Task: estimate the DFT (r2SCAN) result for GaAl2N3 [I4/mmm, no. 139].
Answer: volume 8.6 Å³ per atom

Q: What does DFT (PBEsol) give for δ′-dititanium nitride?
A: The lowest optical phonon at the zone centre (negative if imaginary) is 220.8 cm⁻¹, the resistivity from phonons at 300 K (in the basal plane) is 28.97 μΩ cm, the resistivity from phonons at 300 K (along c) is 38.05 μΩ cm, the electron-phonon coupling constant λ is 0.266 and the electrons' mean free path at 300 K is 6.545 nm.

Q: What does RPBE give for fluorite-type AuGa2?
A: The volume is 20.6 Å³ per atom.
As measured, it has a volume of 18.57 Å³/atom (diffraction).

Task: estimate the DFT (LDA) result for trinickel silicide [Pm-3m, no. 221] (ε = -2.4% along [110], all other strain components zero).
Answer: mean Fermi velocity 1.730 10⁵ m/s

Task: estimate the DFT (PBE) result for indium sulphide [Cc, no. 9].
Answer: calculated band gap 1.60 eV
Measurements on In2S3 (β, I41/amd) find a band gap of 2.1 eV (indirect).

Task: estimate the DFT (r2SCAN) result for SrHgO2 [R-3m, no. 166] (+1.5% equibiaxial strain in (0001)).
Answer: volume 20.9 Å³ per atom
In the lab, unstrained SrHgO2 (P3221) shows a volume of 20.14 Å³/atom (diffraction).

Task: estimate the DFT (r2SCAN) result for TaMo3 [Cmmm, no. 65].
Answer: density of states within about 0.2 eV of the Fermi level 0.425 states/eV per atom and mean Fermi velocity 7.241 10⁵ m/s

Task: estimate the DFT (PBEsol) result for HfSiC2 [P3m1, no. 156] (-1.6% equibiaxial strain in (0001)) (remark: doubtful).
Answer: hole mass (harmonic mean over directions) 0.500 m_e

Task: estimate the DFT (PBEsol) result for galena (lead sulphide) (+3% (001) biaxial strain, out-of-plane dimension fixed).
Answer: energy relative to the unstrained cell 20.81 meV/atom and mean in-plane stress, positive in tension 4.032 GPa

Task: estimate the DFT (r2SCAN) result for rock-salt TaC [Fm-3m] (+1% biaxial strain in the (001) plane, other dimensions held).
Answer: lowest optical phonon at the zone centre (negative if imaginary) 508.6 cm⁻¹, resistivity from phonons at 300 K (in the basal plane) 24.80 μΩ cm, resistivity from phonons at 300 K (along c) 20.47 μΩ cm, electron-phonon coupling constant λ 1.095 and electrons' mean free path at 300 K 3.154 nm
Measurements on unstrained TaC (Fm-3m) find an electron–phonon coupling constant of 0.62. Measurements on unstrained TaC (NaCl type, Fm-3m) find a resistivity of 30 μΩ cm. Measurements on unstrained TaC (fcc, Fm-3m) find a resistivity of 30 μΩ cm (293 K).

Task: estimate the DFT (PBEsol) result for ZrIn3N4 [Pm-3m, no. 221].
Answer: calculated band gap 0.00 eV

Q: What does DFT (LDA) give for Sr2Bi [I4/mmm, no. 139]?
A: The calculated band gap is 0.00 eV.

Q: What does HSE06@PBE give for rock-salt lithium chloride [Fm-3m, no. 225] (+3% equibiaxial strain in (110))?
A: The calculated band gap is 7.35 eV.
When unstrained LiCl (Fm-3m) is measured, the band gap is 9.4 eV.

Task: estimate the DFT (r2SCAN) result for K2HgO2 [I4/mmm, no. 139].
Answer: formation energy -1.20 eV per atom

Task: estimate the PW91 result for D022 VAl3 [I4/mmm] (+2% biaxial strain in the (001) plane).
Answer: mean Fermi velocity 2.070 10⁵ m/s, energy relative to the unstrained cell 11.15 meV/atom and mean in-plane stress, positive in tension 5.474 GPa

Q: What does MS2 give for KMgBi [P4/nmm, no. 129]?
A: The volume is 33.7 Å³ per atom.